Calculated properties

According to DD-r²SCANH with spin-orbit coupling, orthorhombic RbLi2F3 (space group Pbcn) has an excess of the smallest direct bandgap over the fundamental bandgap at the DD-r2SCANH level of 0.00 eV.

According to r2SCAN meta-GGA, orthorhombic LiNiAsO$_4$ (space group Imma) has a ΔH$_f$ of -1.61 eV per atom.

According to r²SCAN linear response, rhombohedral cesium manganese palladium chloride (Cs$_2$MnPdCl$_6$) (space group R$\bar{3}$m) (transition: Néel) has a Curie-Weiss temperature from linear response of -173 K, a magnon band width W$_{mag}$ (linear-response method) of 451 meV and a linear-response magnon speed of 24.3 km s⁻¹.

At the r2SCAN meta-GGA level, hexagonal CsK$_2$Au$_5$ intermetallic (space group P6$_3$/mmc) shows a ΔH$_f$ of -0.31 eV per atom.

According to DFT (PBE), orthorhombic tantalum iridium boride (Ta$_3$IrB$_6$) (space group Pmm2) has a volumetric mass density of 13.48 g/cc, an atomization energy per atom of 7.52 eV per atom and a density of states at the Fermi level of 0.38 per eV per atom.

According to r2SCAN meta-GGA, AuAsO4 (space group C2/c) has an atomic volume of 15.3 Å3/atom.

At the r²SCAN+rVV10 level, tetragonal rubidium lithium tantalum oxide (Rb$_2$LiTaO$_4$) (space group I$\bar{4}$) shows a calculated band gap volume deformation potential of -4.84 eV, a band gap pressure coefficient of 114.2 meV per GPa and a calculated volume deformation potential of the minimum direct band gap of -4.84 eV.

At the r²SCAN+U+rVV10 level, monoclinic sodium manganese chloride (NaMnCl$_4$) (space group P2$_1$/c) shows a ΔH$_f$ of -1.51 eV per atom.

According to r2SCAN meta-GGA, hexagonal potassium niobium sulfide (KNbS$_2$) (space group P6$_3$/mmc) has an atomic volume of 20.2 Å3/atom. In the lab, it shows a volume of 19.65 Å³/atom (diffraction).

According to r2SCAN meta-GGA, tetragonal lutetium ruthenium germanide (LuRu$_2$Ge$_2$) (space group I4/mmm) has a volumetric mass density of 10.06 g/cc, an energy above the lowest-energy combination of other phases of -34 meV per atom, an atomization energy per atom of 5.57 eV per atom and a density of states at the Fermi level of 0.43 per eV per atom.

According to r2SCAN meta-GGA, Li3AgB2 (space group P3m1) has a shear modulus G of 25 GPa and a Young's modulus E of 63 GPa.

At the r²SCAN+rVV10 level, cubic thallium magnesium iodide (Tl$_4$MgI$_6$) (space group Im$\bar{3}$m) shows a calculated E$_g$ of 2.56 eV.